[r2SCAN] HfRuPtSi2 in I-4m2: ΔHf = -0.83 eV/atom
[PET-MAD-S 1.6 (machine-learned potential)] zinc-blende BP in F-43m: ΔHf = -0.50 eV/atom [experiment: formation enthalpy -0.598 eV per atom (give or take 0.024, from β-rhombohedral boron and white phosphorus, at 298 K, by fluorine combustion calorimetry)]
[revTPSS] tetragonal BaMoO₄ (remark: doubtful: it includes the strain energy of another functional's geometry): ΔHf = -2.50 eV/atom [experiment: formation enthalpy -372.4 kcal/mol (298 K)]
[PBEsol] orthorhombic TiCu in Pnma, #62: ΔHf = -0.04 eV/atom [experiment: TiCu (P4/nmm): formation enthalpy -22.2 kJ/mol (powder, calorimetry)]
[PBE] IrCuAl3 in P3m1: ΔHf = -0.58 eV/atom
[PBEsol] cubic Li₃Cu in Pm3̄m, #221: ΔHf = 0.06 eV/atom
[LDA] cubic antiperovskite MgCNi₃: ΔHf = -0.18 eV/atom
[r2SCAN] trigonal HfWSi in P3m1, #156: ΔHf = 0.07 eV/atom
[PBE] cubic Ru₂P in Fm3̄m, #225: ΔHf = -0.31 eV/atom
[LDA] K4BeSb2 in R-3m (remark: doubtful: it includes the strain energy of another functional's geometry): ΔHf = -0.36 eV/atom
[PBEsol] tetragonal PbTiO₃ in P4mm, #99: ΔHf = -2.36 eV/atom [experiment: formation enthalpy -1195 kJ/mol, or -2.4765 eV/atom (298 K)]
[PBEsol] chalcopyrite-type LiPN₂: ΔHf = -0.95 eV/atom